Computed values

compound & symmetry & system & method & remark & result & experiment \\
\hline
MgCd2ZnTe4 & Pm & Sb substituting for Zn, 1 in 4 & PBEsol+D3(BJ) & doubtful & net spin magnetization integrated over the cell 0.000 Bohr magnetons; maximum site-projected spin moment 0.000 Bohr magnetons & - \\
ZnCu$_2$IrSc$_4$ & R$\bar{3}$m, #166 & (10$\bar{1}$0)-oriented surface, 6.6 Å slab & r²SCAN+D3(BJ)-ATM & - & density of electronic states g(E) within roughly 0.2 eV on either side of the Fermi level 0.723 states/eV per atom & - \\
Sr$_2$Si & Pnma, #62 & - & PBEsol & - & average volume per atom 32 Å3/atom & volume = 33.35 Å³/atom (diffraction) \\
Hf4RhCu & P4/mmm & - & WC & doubtful: it includes the strain energy of another functional's geometry & ΔE$_f$ -0.4 eV per atom & - \\
Nb2CuCS2 & P3m1 & (11-20) surface, 8.3 Å film & LDA & doubtful: it includes the strain energy of another functional's geometry & surface energy σ 1.9 J m-2 & - \\
Nb$_2$VAlO$_8$ & Cm, #8 & - & r²SCAN & - & maximum site-projected spin moment 1.771 Bohr magnetons; mixing energy relative to AlNbO$_4$ and VNbO$_4$ in the C2/m structure 7.737 meV/atom & - \\
ZnCuLuAs$_2$ & P3m1, #156 & neutral V$_{Zn}$, 30 atoms per supercell & r²SCAN & - & density of electronic states g(E) within roughly 0.4 eV on either side of the Fermi level 0.204 states/eV per atom & - \\
Ag$_3$Pt$_2$ & I4/mmm, #139 & (101)-oriented surface, 5.5 Å slab & HSE12 & doubtful: it includes the strain energy of another functional's geometry & surface energy σ 1.3 J m-2 & - \\
TaMn2S6 & C2/m & sheet, 1 layer & v2-sregTM & - & density of electronic states g(E) within roughly 0.2 eV on either side of the Fermi level 0.360 states/eV per atom; spin polarization near E$_F$ -83.39 %; maximum site-projected spin moment 2.607 Bohr magnetons & - \\
AlIn$_4$P$_4$Sb & Imm2, #44 & - & PBEsol & - & lowest zone-centre optic mode frequency (negative when imaginary) 34.58 cm⁻¹ & - \\
TiHfSr$_2$O$_6$ & C2/m, #12 & Ta$_{Ti}$, 1/4 substitution & PBEsol & doubtful & net spin magnetization integrated over the cell 0.382 Bohr magnetons; maximum site-projected spin moment 0.083 Bohr magnetons & - \\
L12 Ni3Sn & Pm-3m & Ge substituting for Ni, 1 in 24 & HSE06 & - & density of electronic states g(E) within roughly 0.4 eV on either side of the Fermi level 0.345 states/eV per atom & - \\
TlCs$_2$Sb & Imm2, #44 & Te$_{Sb}$, 1/9 substitution & mBEEF & doubtful: it includes the strain energy of another functional's geometry & substitution energy -1.0 eV & - \\
TiHf$_2$C$_3$ & P$\bar{3}$m1, #164 & neutral Hf$_{Ti}$, 48 atoms per supercell & PBEsol & - & density of electronic states g(E) within roughly 0.4 eV on either side of the Fermi level 0.160 states/eV per atom & - \\
SrAuBi & P63mc & - & HISS & - & calculated ε(lowest unoccupied) − ε(highest occupied) 0.000 eV & - \\
InNiCoHf & F$\bar{4}$3m, #216 & - & PBEsol & - & average volume per atom 15 Å3/atom & - \\